Simulation summary

- tetragonal PrMn2GeSi (I4mm): r²SCAN bulk elastic modulus 85 GPa
- rhombohedral Re4OsC (R-3m): r²SCAN bulk elastic modulus 399 GPa
- cubic perovskite rubidium lead trichloride (Pm-3m): r2SCAN+rVV10 bulk elastic modulus 26 GPa
- monoclinic K3Mn5Al2O14 (Cm): r2SCAN+rVV10 bulk elastic modulus 85 GPa
- tetragonal ZrNbO4 (I41md): r²SCAN bulk elastic modulus 223 GPa
- hexagonal Sc2Sn (P-62m): r²SCAN bulk elastic modulus 72 GPa
- B6P (Pmna): r²SCAN bulk elastic modulus 172 GPa [experimental value: B6P (rhombohedral, alpha-boron related, R-3m): bulk modulus = 192 GPa (powder, 300 K, synchrotron X-ray diffraction in diamond anvil cell)]
- cubic Nb3Cr3C (Fd-3m): r²SCAN bulk elastic modulus 250 GPa